DFT results

Task: estimate the DFT-r2SCAN result for Ra2NiIrO6 (space group Fm-3m).
Answer: largest atomic moment 1.70 μB, magnetisation 0.00 T and lead of parallel spins over the best other order -4 meV per magnetic atom

Measurements on K2ReCl6 (Fm-3m) find an ordered moment of 2.6 μB (for Re, 4.2 K).
Q: What does DFT-r2SCAN give for monoclinic K2ReCl6?
A: The largest atomic moment is 1.84 μB, the magnetisation is 0.00 T and the lead of parallel spins over the best other order is -9 meV per magnetic atom.

Task: estimate the DFT-r2SCAN result for LuUAs2 (space group R-3m).
Answer: largest atomic moment 2.38 μB, magnetisation 0.00 T, size of the spin polarisation at Fermi level 0.0 % and lead of parallel spins over the best other order -15 meV per magnetic atom

When LiMnO2 (Pmmn) is measured, the ordered moment is 3.69 μB (for Mn, 11 K, neutron powder diffraction).
Q: What does r2SCAN+U give for LiMnO2 (space group Pnma)?
A: The largest atomic moment is 3.30 μB, the magnetisation is 0.00 T and the lead of parallel spins over the best other order is -47 meV per magnetic atom.

Q: What does DFT-r2SCAN give for MnFeVO4 (space group Imma)?
A: The largest atomic moment is 3.83 μB, the magnetisation is 0.31 T, the size of the spin polarisation at Fermi level is 100 % and the lead of parallel spins over the best other order is -238 meV per magnetic atom.

Task: estimate the r2SCAN+U result for Fe2SbF3 (space group C2).
Answer: largest atomic moment 3.30 μB, magnetisation 0.00 T and lead of parallel spins over the best other order -66 meV per magnetic atom

Task: estimate the DFT-PBE result for RbCuF4 (space group P4/mbm).
Answer: largest atomic moment 0.73 μB, magnetisation 0.00 T and lead of parallel spins over the best other order -55 meV per magnetic atom

Q: What does r2SCAN+U+rVV10 give for Co2CrI6 (space group Pnnm)?
A: The largest atomic moment is 3.70 μB, the magnetisation is 0.00 T and the lead of parallel spins over the best other order is -32 meV per magnetic atom.

Task: estimate the DFT-r2SCAN result for Rb2LiGdCl6 (space group Fm-3m) (remark: the magnetic order is undecided).
Answer: largest atomic moment 6.94 μB, magnetisation 0.29 T and lead of parallel spins over the best other order 0.0 meV per magnetic atom

Q: What does DFT-PBEsol give for ScNi4Rh (space group F-43m)?
A: The largest atomic moment is 0.37 μB, the magnetisation is 0.26 T, the size of the spin polarisation at Fermi level is 12 % and the lead of parallel spins over the best other order is 5 meV per magnetic atom.

Task: estimate the DFT-r2SCAN result for ScMn2B2 (space group I4/mmm).
Answer: largest atomic moment 2.44 μB, magnetisation 0.00 T, size of the spin polarisation at Fermi level 0.0 % and lead of parallel spins over the best other order -184 meV per magnetic atom

Q: What does r2SCAN+rVV10 give for CrAsTe3 (space group R3m)?
A: The largest atomic moment is 3.20 μB, the magnetisation is 0.00 T and the lead of parallel spins over the best other order is -4 meV per magnetic atom.

Task: estimate the DFT-r2SCAN result for NiV3S6 (space group C2/m).
Answer: largest atomic moment 1.44 μB, magnetisation 0.21 T and size of the spin polarisation at Fermi level 100 %

Task: estimate the DFT-PBE result for HfCu (space group Pm-3m).
Answer: largest atomic moment 0.25 μB, magnetisation 0.19 T, size of the spin polarisation at Fermi level 20 % and lead of parallel spins over the best other order 11 meV per magnetic atom

Task: estimate the r2SCAN+U result for Cr2TiO5 (space group P-1).
Answer: largest atomic moment 2.42 μB, magnetisation 0.00 T and lead of parallel spins over the best other order -14 meV per magnetic atom

Q: What does r2SCAN+U give for Na2MnPdF6 (space group P21/c)?
A: The largest atomic moment is 4.14 μB, the magnetisation is 0.27 T and the lead of parallel spins over the best other order is 32 meV per magnetic atom.

Q: What does DFT-r2SCAN give for Np3Ir3Ga8 (space group C2/m)?
A: The largest atomic moment is 3.79 μB, the magnetisation is 0.00 T, the size of the spin polarisation at Fermi level is 0.0 % and the lead of parallel spins over the best other order is -6 meV per magnetic atom.

Task: estimate the DFT-r2SCAN result for KMoF3 (space group I4/mcm).
Answer: largest atomic moment 2.11 μB, magnetisation 0.00 T and lead of parallel spins over the best other order -46 meV per magnetic atom

Q: What does DFT-PBE give for GdAuSc2O4 (space group P4/mmm)?
A: The largest atomic moment is 6.81 μB, the magnetisation is 0.00 T, the size of the spin polarisation at Fermi level is 0.0 % and the lead of parallel spins over the best other order is -2 meV per magnetic atom.

Q: What does DFT-HSE06 give for O3-type KCrO2?
A: The largest atomic moment is 2.49 μB, the magnetisation is 0.00 T and the lead of parallel spins over the best other order is -10 meV per magnetic atom.

Task: estimate the r2SCAN+U result for NiMo2O7 (space group R-3) (remark: the magnetic order is undecided).
Answer: largest atomic moment 1.71 μB, magnetisation 0.13 T and lead of parallel spins over the best other order 0.0 meV per magnetic atom

Task: estimate the DFT-r2SCAN result for GdSc2B6 (space group P6/mmm).
Answer: largest atomic moment 7.00 μB, magnetisation 0.88 T, size of the spin polarisation at Fermi level 12 % and lead of parallel spins over the best other order 5 meV per magnetic atom

Task: estimate the DFT-r2SCAN result for OsO2 (space group P21/c).
Answer: largest atomic moment 0.63 μB, magnetisation 0.00 T, size of the spin polarisation at Fermi level 0.0 % and lead of parallel spins over the best other order -48 meV per magnetic atom

Task: estimate the DFT (LDA) result for Ti3Al (space group Fm-3m).
Answer: largest atomic moment 0.52 μB, magnetisation 0.19 T, size of the spin polarisation at Fermi level 17 % and lead of parallel spins over the best other order 12 meV per magnetic atom

Q: What does DFT-r2SCAN give for Y2Fe3Rh (space group R-3m)?
A: The largest atomic moment is 2.84 μB, the magnetisation is 0.76 T, the size of the spin polarisation at Fermi level is 46 % and the lead of parallel spins over the best other order is 91.8 meV per magnetic atom.

Q: What does DFT-r2SCAN give for GdNi4As2 (space group P42/mnm)?
A: The largest atomic moment is 7.04 μB, the magnetisation is 0.00 T, the size of the spin polarisation at Fermi level is 0.0 % and the lead of parallel spins over the best other order is -7 meV per magnetic atom.

Q: What does DFT-r2SCAN give for Cr2TeS2 (space group P-1) (remark: the magnetic order is undecided)?
A: The largest atomic moment is 3.00 μB, the magnetisation is 0.69 T, the size of the spin polarisation at Fermi level is 68 % and the lead of parallel spins over the best other order is 0.0 meV per magnetic atom.

Q: What does DFT-r2SCAN give for NdMnIr3B (space group P6/mmm) (remark: 4f moments left out)?
A: The largest atomic moment is 3.65 μB, the magnetisation is 0.00 T, the size of the spin polarisation at Fermi level is 0.0 % and the lead of parallel spins over the best other order is -86 meV per magnetic atom.

Task: estimate the r2SCAN+U result for CoMnO3(OH) (space group Pm).
Answer: largest atomic moment 2.58 μB, magnetisation 0.00 T and lead of parallel spins over the best other order -7 meV per magnetic atom

Experimentally, Mn5O8 (C2/m) has an ordered moment of 3.8 μB (for Mn, 9 K, neutron powder diffraction).
Task: estimate the r2SCAN+U result for Mn5O8 (space group R-3m).
Answer: largest atomic moment 3.83 μB, magnetisation 0.84 T, size of the spin polarisation at Fermi level 100 % and lead of parallel spins over the best other order -7 meV per magnetic atom

Task: estimate the DFT-r2SCAN result for Ba4Nb2WMoO12 (space group I41/amd).
Answer: largest atomic moment 1.30 μB, magnetisation 0.00 T and size of the spin polarisation at Fermi level 0.0 %

Task: estimate the DFT-r2SCAN result for Mn4Bi2N (space group I41/amd).
Answer: largest atomic moment 3.49 μB, magnetisation 0.00 T, size of the spin polarisation at Fermi level 0.0 % and lead of parallel spins over the best other order -168 meV per magnetic atom